## MnPd$_4$ (P$\bar{1}$, No. 2)
PET-OMat-S (machine-learned potential) results
bulk modulus: 124 GPa

## ScGe$_2$ (C2/m, No. 12)
r²SCAN results
density of states within about 0.2 eV of the Fermi level: 0.313 states/eV per atom

## CrSi$_2$ (P4/mmm, No. 123)
GGA-PBEsol results
remark: not the ground state; doubtful
density of states within about 0.2 eV of the Fermi level: 0.517 states/eV per atom
mean Fermi velocity: 3.527 10⁵ m/s

## Ba2Pd2SeS3 (Ima2)
GGA-PBEsol results
energy relative to the Pm order: -0.906 meV/atom

## Ge13SiC2 (Cm), -1% uniaxial strain along [001]
PET-MAD-S 1.6+D3(BJ) (machine-learned potential) results
volume: 19.2 Å³/atom

## LaYSi2O7 (C2/c), C2 order with 33% unlike pairs
SevenNet-l3i5 (machine-learned potential) results
bulk modulus: 127 GPa

## Ba$_4$SbTe$_2$I (Cmme, No. 67)
PET-OMat-S (machine-learned potential) results
transverse speed of sound in a polycrystal: 1.696 km/s
elastic Debye temperature: 157.7 K

## NiPt$_7$Sn (Imm2, No. 44)
MACE-MPA-0 (machine-learned potential) results
bulk modulus: 219 GPa

## TlInP2S6 (P21)
r²SCAN results
hole mass (harmonic mean over directions): 1.402 m_e

## Sn4GeS4Se (R3m)
DFT-LDA results
computed smallest direct gap: 0.366 eV

## Cs$_4$Au$_2$PAs (Amm2, No. 38)
GGA-PBEsol results
volume: 34.4 Å³/atom

## AgZnGaSe$_3$ (Cm, No. 8)
MGGAC results
computed smallest direct gap: 1.213 eV

## Co$_4$Cu$_3$ (I4/mmm, No. 139)
GGA-PBEsol results
remark: without LO-TO splitting
highest zone-center phonon: 283 cm-1

## V$_3$Mn$_3$Ge$_2$ (Pmm2, No. 25)
MACE-MPA-0 (machine-learned potential) results
formation energy: -0.26 eV/atom

## C$_3$H$_5$P$_3$O$_8$ (Cmc2$_1$, No. 36)
r2SCAN+D3(BJ) results
electron effective mass: 2.00 m_e

## Ni$_5$Al$_3$ (P3m1, No. 156)
HSE results
computed band gap: 0.00 eV

## CuPtF$_6$ (P$\bar{3}$1c, No. 163)
r²SCAN results
volume: 11.9 Å³/atom
experiment: CuPtF6 (P-1): volume 12.28 Å³/atom (diffraction)

## Lu$_2$ScAlO$_6$ (C2/m, No. 12), +3% uniaxial deformation along [010]
r²SCAN results
lowest optical phonon at the zone centre (negative if imaginary): -45.29 cm⁻¹
mean electronic relative permittivity: 4.146
long-wavelength refractive index (mean over directions): 2.036

## Pb$_2$SiO$_4$ (Pnma, No. 62)
SevenNet-0 (machine-learned potential) results
volume: 16.2 Å³/atom
experiment: Pb2SiO4 (C2): volume 16.01 Å³/atom (diffraction)

## Ta6FeSb2 (P-62m)
PBEsol+DMFT results
largest lasting moment of a d shell in the paramagnet: 0.134 μB
largest instantaneous moment of a d shell: 1.735 μB
mass enhancement of the quasiparticles: 1.051

## Al$_2$Te$_3$ (I4$_1$md, No. 109)
r²SCAN results
elastic constant C13: 7.53 GPa
elastic constant C33: 32.22 GPa
elastic constant C44: 15.07 GPa
Poisson's ratio (Hill average): 0.238
longitudinal speed of sound in a polycrystal: 3.073 km/s
transverse speed of sound in a polycrystal: 1.802 km/s

## ordered GaTe$_{0.5}$S$_{0.5}$ (R3m, No. 160)
PET-MAD-S 1.6+D3(BJ) (machine-learned potential) results
formation energy: -0.56 eV/atom

## C6H2Cl2N2O (P212121)
rVV10 results
formation energy: 0.00 eV/atom

## Cd3Be2S3Te2 (I-4m2)
GGA-PBEsol results
formation energy: -0.50 eV/atom